First-principles data

| Formula | Space group | System | Method | Remark | Result | experiment |
|---|---|---|---|---|---|---|
| Ti-Ta-Au compound TiTaAu | #129 | - | DFT-PBEsol | - | C33 248.2 GPa; C44 85.32 GPa; direction-averaged Drude plasma frequency 4.544 eV; intraband plasma energy for polarisation parallel to the basal plane 4.967 eV; ħω_p,c 3.550 eV; ⟨ρλ⟩ (orientational average) 9.516 10⁻¹⁶ Ω m² | - |
| Ag-Sn compound AgSn4 | #68 | - | DFT-HSE06 | without LO-TO splitting | highest phonon wavenumber at q = 0 (without LO–TO splitting) 145 cm^-1 | - |
| CaCl2Cs2I2 | #139 | uniaxial strain ε = -1.5% along [100] | HSE06+BSE | - | index of refraction at 589 nm (excitons included) 1.929 | - |
| Br2Cl4CsHfRb | #119 | - | DFT-PBEsol | - | formation energy -1.98 eV per atom | - |
| Ru-Al compound Ru2Al3 | #139 | - | DFT-PBEsol | without LO-TO splitting | highest phonon wavenumber at q = 0 (without LO–TO splitting) 411 cm^-1 | - |
| H3ISi | #36 | pressurized to 4 GPa | MACE-MPA-0+D3(BJ) (machine-learned potential) | - | mean atomic volume 15.4 Å^3/atom | H3ISi (P21/c) at ambient pressure: volume 19.59 Å³/atom (diffraction) |
| LaInSe3 (lanthanum indium selenide) | #11 | - | rev-vdW-DF2 | - | mean atomic volume 30.0 Å^3/atom | - |
| SSe2TeZn4 | #25 | - | DFT (LDA) | - | mean atomic volume 21.9 Å^3/atom | - |